| Compound | Space group | System | Method | Remark | Result | measured |
|---|---|---|---|---|---|---|
| tetragonal Mn6Cu5Zn2 | I-42m, No. 121 | - | GGA-PBE | - | cell parameter a 8.741 Å; lattice parameter c 8.880 Å | - |
| trigonal ordered Mg0.25Zn0.75O | P3m1, No. 156 | ε_[0001] = +4.5%, uniaxial | DFT-LDA | - | cell volume per atom 11.8 Å³ per atom | - |
| orthorhombic ordered Sn0.4Si0.1Ge0.5 | Imm2, No. 44 | +3% axial strain along [010] at fixed cross-section | r²SCAN | - | mean nearest-neighbour (NN) spacing 2.593 Å; minimum first-shell coordination distance d_min of Sn 2.615 Å; first-shell Sn bond distance (max.) 2.798 Å | - |
| Al2SeS | P-6m2 | - | PBE+D3(BJ) | - | lowest q = 0 optical phonon frequency ν_opt (minus sign if imaginary) 25.55 cm-1; average ε_∞ 6.360; n_avg (long-wavelength limit, mean over directions) 2.522; optical birefringence (extraordinary minus ordinary) -0.334 | - |
| tetragonal GeW2 | I4/mmm, No. 139 | - | GGA-PBE | - | cell volume per atom 15.6 Å³ per atom | - |
| tetragonal Cr2OSe | P-4m2, No. 115 | AFM, alternating (100) planes | DFT-LDA | - | cell volume per atom 14.5 Å³ per atom | - |
| monoclinic GdGa3O6 | Cm, No. 8 | - | GGA-PBE | - | maximum local spin moment 6.763 μB | - |
| cubic Sn (tin) | Fd-3m, No. 227 | under 8 GPa | PBE+D3(BJ) | doubtful: the gap is so narrow that the bands may be crossed or inverted | computed minimum direct band gap 0.028 eV | Sn (Fd-3m) at ambient pressure: band gap = 0 eV (at an unstated temperature) |
| tetragonal Ba2PbSnO6 | P4/mmm, No. 123 | - | MACE-MPA-0 (machine-learned potential) | - | lowest q = 0 optical phonon frequency ν_opt (minus sign if imaginary) 69.21 cm-1 | - |
| trigonal ordered Ga0.5Al0.5N | P3m1, No. 156 | +2% (0001) biaxial strain, out-of-plane dimension fixed | HSE06@PBE | - | computed minimum direct band gap 3.868 eV | - |
| tetragonal ReMoO6 | P4/nmm, No. 129 | (001) biaxial strain, ε = -4.5% | GGA-PBEsol | - | mean density of states in a window of roughly ±0.4 eV centred on E_F 0.175 states/eV per atom | - |
| CdTe (cadmium telluride) | - | - | PBE+D3(BJ) | without LO-TO splitting | highest-frequency Γ mode without LO–TO splitting 144 cm-1 | highest zone-centre phonon = 141 cm⁻¹ (Raman scattering) |
| rhombohedral MgCdCu2O4 | R3m, No. 160 | - | GGA-PBEsol | - | cell volume per atom 12.4 Å³ per atom | - |
| trigonal ordered MoS1.5Se0.5 | P3m1, No. 156 | +3.6% axial strain along [1-100] at fixed cross-section | DFT-LDA | - | electron effective mass 0.59 m_0 | - |
| AlB2-type VB2 | P6/mmm | - | DFT-LDA | - | cell volume per atom 7.5 Å³ per atom | volume = 7.82 Å³/atom (diffraction) |
| monoclinic As2Se3 (arsenic triselenide) | C2/m, No. 12 | (100) biaxial strain, ε = -1% | PBE+D3(BJ) | - | E_strain 1.505 meV per atom; average in-plane stress (σ_xx + σ_yy)/2 (tensile > 0) -1.074 GPa | - |
| rhombohedral In2GaAlO6 | R3, No. 146 | (0001) biaxial strain, ε = +2.4% | GGA-PBEsol | - | cell volume per atom 11.2 Å³ per atom | - |
| cubic PbMoO3 | Pm-3m, No. 221 | under 20 GPa | WC | - | mean density of states in a window of roughly ±0.2 eV centred on E_F 0.357 states/eV per atom | - |
| ScN | Fm-3m | on the lattice of NbN | GGA-PBEsol | - | bulk modulus K 276 GPa | ScN (Fm-3m): bulk modulus = 221 GPa (powder, synchrotron XRD in a diamond anvil cell to 53.9 GPa) |
| SbInSe2Te | - | freestanding sheet, biaxial strain ε_∥ = +2% | PBE+D3 | - | E_vac − E_VBM 5.45 eV | - |
| AuCu5I6 | P3m1 | -2% biaxial strain in the (11-20) plane | MACE-MPA-0 (machine-learned potential) | - | cell volume per atom 28.6 Å³ per atom | - |
| SnF4 | I4/mmm | -1.6% biaxial strain in the (001) plane | DFT-LDA | - | electron effective mass 0.53 m_0 | - |
| α-MnAs | P63/mmc | - | r²SCAN | - | mean density of states in a window of roughly ±0.2 eV centred on E_F 0.450 states/eV per atom; average band velocity magnitude at E_F 5.452 10⁵ m/s; spin polarisation in the vicinity of the Fermi level 9.29 %; maximum local spin moment 3.467 μB | ordered moment = 2.7 μB (NiAs type, powder, for Mn, 293 K, magnetic form factor extrapolated to zero scattering vector, neutron diffraction) |
| W2CoSi | F-43m | - | GGA-PBE | without LO-TO splitting | highest-frequency Γ mode without LO–TO splitting 259 cm-1 | - |